monoclinic CdZn₃O₄ in No. 8, (010) face, 5.0 Å slab
functional: PBE
theoretical band gap: 1.5 eV
expt.: CdZn3O4 (alloy, P63mc): band gap 2.46 eV (film, near-band-edge luminescence)

CuTe, sheet
functional: PBE
lattice constant a: 3.247 Å
lattice constant b: 4.054 Å
height between the outermost atoms: 3.840 Å

rhombohedral LiBiO₃ in No. 148
functional: LDA
mean electron effective mass: 0.30 electron masses

Ba2SrSi6 in P-1, K substituting for Ba, 1 in 8
functional: PET-MAD-S 1.6 (machine-learned potential)
substitution energy: 1.1 eV